First-principles data

A15 Nb3Ge [Pm-3n] / r²SCAN / volume 17.0 Å³/atom; vs expt.: volume 17.25 Å³/atom (diffraction)
CoPt2Sn3 [P63/mmc] / r²SCAN / volume 19.0 Å³/atom
Fe6AlSb3 [P63/m] / r²SCAN / volume 17.1 Å³/atom
Pd7Se4 [P21212] / r²SCAN / volume 17.6 Å³/atom
orthorhombic SiP2 [Pnma] / r²SCAN / volume 21.5 Å³/atom; vs expt.: SiP2 (Pa-3): volume 15.36 Å³/atom (diffraction)
TlMg7RhSn15O40 [Pm] / r²SCAN / volume 13.1 Å³/atom
Ca2LaRh2O7 [Cmc21] / r2SCAN+rVV10 / volume 12.4 Å³/atom
CuAl5O9 [P-3] / r²SCAN / volume 8.7 Å³/atom